formula	symmetry	system	theory	remark	result	experiment
NaBrCl2	R-3m	-	PET-MAD-S 1.6 (machine-learned potential)	doubtful: it relaxed to a cell whose proportions differ from the given one's by over 8%	lowest zone-centre optic mode frequency (negative when imaginary) -80.81 cm-1	-
orthorhombic O4PbSr3	Amm2, No. 38	+4.5% equibiaxial strain in (100), other strain components zero	PBEsol	-	lowest zone-centre optic mode frequency (negative when imaginary) -99.54 cm-1; one-third of the trace of the high-frequency dielectric tensor 5.220; n_avg (long-wavelength limit, mean over directions) 2.285	-
orthorhombic NbPd2	Immm, No. 71	-	PBEsol	-	DOS near EF (about ±0.2 eV) 0.609 states/eV per atom; mean Fermi speed 5.576 10⁵ m/s	-
cubic In2LaPd	Fm-3m, No. 225	-	r2SCAN	-	cell volume per atom 23.5 Å³ per atom	In2LaPd (Cmcm): volume = 23.24 Å³/atom (diffraction)
orthorhombic AuCsSe	Cmcm, No. 63	-	r2SCAN	-	cell volume per atom 36.9 Å³ per atom	volume = 35.34 Å³/atom (diffraction)
tetragonal GaPtRh2	P4/mmm, No. 123	-	PBEsol	-	K0 247 GPa	-
rhombohedral Cu2Mo	R-3m, No. 166	-	r²SCAN+SOC	doubtful: it includes the strain energy of another functional's geometry	formation enthalpy 0.30 eV per atom	-
tetragonal GaGd3O	P-4m2, No. 115	-	PBEsol	-	formation enthalpy -1.49 eV per atom	-
Pt3ZnO6	Cmmm	-	r2SCAN	-	formation enthalpy -0.85 eV per atom	-
Cu6SnWSe7S	R3m	-	r2SCAN	-	directionally averaged hole effective mass (harmonic mean) 0.313 m₀; highest Γ-point phonon frequency of the simulation cell 302.6 cm-1; Cu6SnWSe8–Cu6SnWS8 mixing energy (F-43m endmembers as reference) 5.989 meV per atom	-
Hf3VP4	P3m1	-	r²SCAN+rVV10	-	DOS near EF (about ±0.2 eV) 0.449 states/eV per atom; spin polarization ratio near the Fermi energy 39.00 %; highest spin moment of any atom 1.687 Bohr magnetons	-
cubic cuprous nitride	-	(110) biaxial strain, ε = +2.4%	PBEsol	-	cell volume per atom 13.7 Å³ per atom	unstrained Cu3N (Pm-3m): volume = 13.87 Å³/atom (diffraction)
tetragonal AsTiZr	I4/mmm, No. 139	at 5 gigapascals	PBEsol	-	DOS near EF (about ±0.2 eV) 0.529 states/eV per atom	-
rhombohedral CsInS2	R-3m, No. 166	-	r2SCAN	-	volumetric mass density 4.787 g/cm^3; ⟨dNN⟩ 2.873 Å; a-axis length 3.956 Å; c-axis lattice parameter 23.95 Å; mean distance between the indium site and the 6 closest atoms 2.681 Å	-
Ru4Al3Sn	Im-3m	-	LDA	doubtful: it includes the strain energy of another functional's geometry	RuAl–RuSn mixing energy (Pm-3m endmembers as reference) 11.20 meV per atom	-
rhombohedral Mg4S3Te	R3m, No. 160	-	PET-OMAD-S (machine-learned potential)	-	Hill shear modulus 15.56 GPa; Young's modulus E in the Hill approximation 42.06 GPa; elastic stiffness constant C11 72.34 GPa; elastic stiffness constant C12 37.48 GPa; elastic stiffness constant C13 31.16 GPa; elastic stiffness constant C33 80.98 GPa	-